Task: estimate the PET-OMAD-S (machine-learned potential) result for monoclinic ScAlO3 (P21/m).
Answer: bulk modulus 150 GPa
Experimentally, ScAlO3 (Pnma) has a bulk modulus of 218 GPa (isothermal equation of state from diffraction to 5.2 GPa).

Q: What does rVV10 give for sudovikovite (PtSe2) (+0.5% axial strain in the [11-20] direction)?
A: The atomic volume is 21.8 Å³/atom.
When unstrained PtSe2 (P-3m1) is measured, the volume is 20.18 Å³/atom (diffraction).

Task: estimate the optB88-vdW result for Ta2W4Ru (R-3m).
Answer: electronic density of states near the Fermi level (within about 0.2 eV) 0.644 states/eV per atom

Task: estimate the r2SCAN+rVV10 result for tetragonal Rh2PtInB (P4/mmm) (remark: doubtful: the average over energy may be far from the value at the Fermi level itself, and can even change the other way).
Answer: electronic density of states near the Fermi level (within about 0.2 eV) 0.155 states/eV per atom

Task: estimate the AM05 result for hexagonal CaPtSi2 (P63/mmc).
Answer: atomic volume 17.8 Å³/atom

Task: estimate the HSE06 result for monoclinic Hg3SeTe2 (C2) (remark: doubtful: two programs disagree under PBEsol).
Answer: average distance between Se and its 2 nearest neighbours 2.500 Å

Q: What does r²SCAN give for orthorhombic MgPb4Se4S (Immm)?
A: The isotropic aggregate VS is 1.991 km s⁻¹ and the elastic-constant Debye temperature TD is 219.0 K.

Task: estimate the PBEsol result for cubic NiV (Pm-3m) (in the MoV lattice) (remark: without LO-TO splitting).
Answer: highest Γ-point phonon frequency 118 cm⁻¹

Q: What does PBEsol give for Ta2V2Si4SbP3 (I4mm)?
A: The formation energy from the elements is -0.51 eV/atom.

Q: What does PBEsol give for monoclinic CsNaH4N2 (Pm) (remark: doubtful)?
A: The directional harmonic mean hole mass ⟨1/mh*⟩⁻¹ is 1.163 m₀.

Task: estimate the Stillinger-Weber (force field) result for rhombohedral ordered Cd0.8Hg0.2Te (R3m) (remark: without LO-TO splitting).
Answer: highest Γ-point phonon frequency 203 cm⁻¹

Task: estimate the PBEsol result for monoclinic BaAu2SnS2Se2 (C2).
Answer: atomic volume 26.7 Å³/atom

Q: What does PET-OMAD-S (machine-learned potential) give for tetragonal PbSiGe6 (I-4) (biaxially strained by +3% in the (001) plane, cell otherwise fixed) (remark: without LO-TO splitting)?
A: The highest Γ-point phonon frequency is 318 cm⁻¹.

Task: estimate the LDA result for orthorhombic MoWN (Pmmn).
Answer: formation energy from the elements -0.50 eV/atom

Task: estimate the PET-OMat-S (machine-learned potential) result for rhombohedral PbGe3Si2N8 (R3m) (remark: without LO-TO splitting).
Answer: highest Γ-point phonon frequency 901 cm⁻¹

Task: estimate the MACE-MPA-0 (machine-learned potential) result for MnTe (Cmc21) (+0.8% uniaxial strain along [100]).
Answer: atomic volume 33.4 Å³/atom
Experimentally, unstrained MnTe (P63/mmc) has a volume of 24.89 Å³/atom (diffraction).

Task: estimate the HSE06 result for monoclinic Ta6C5 (C2/m).
Answer: calculated Eg 0.00 eV

Q: What does r²SCAN give for orthorhombic TiTaCSi (Pmm2)?
A: The atomic volume is 13.9 Å³/atom.

Task: estimate the PET-OMat-S (machine-learned potential) result for tetragonal ScZrCoZn (P4mm) (strained +3% in shear between [001] and [100]).
Answer: lowest zone-center optical phonon frequency (negative if imaginary) 119.7 cm⁻¹

Q: What does r²SCAN give for Cu2CdTiS4 (I-42m) (-1% uniaxial strain along [100])?
A: The calculated minimum direct energy gap is 0.986 eV.

Q: What does HSE06 give for Ag2ZnSiS4 (Pc)?
A: The calculated minimum direct energy gap is 3.046 eV.
Measurements on it find an optical gap of 3.28 eV (at an unstated temperature, by diffuse reflectance spectroscopy).

Task: estimate the GAM result for Ta2Nb (P4/nmm).
Answer: atomic volume 18.3 Å³/atom

Q: What does PBEsol+DMFT give for tetragonal NiPt2Rh (P4/mmm)?
A: The largest persistent d-electron local moment in the paramagnet is 0.439 μ_B, the maximum equal-time d-shell moment is 1.269 μ_B and the quasiparticle mass enhancement 1/Z is 1.645.

Task: estimate the PBEsol result for monoclinic RbNaNb2O6 (Pm) (remark: doubtful: it relaxed to a cell whose proportions differ from the given one's by over 8%).
Answer: directional harmonic mean hole mass ⟨1/mh*⟩⁻¹ 1.517 m₀